DFT results

In experiments on unstrained LaVO3 (Pnma), the volume is 12.11 Å³/atom (diffraction). PBE gives LaVO3 in Pnma (-0.5% biaxial strain in the (001) plane) a volume of 12 Å³ per atom.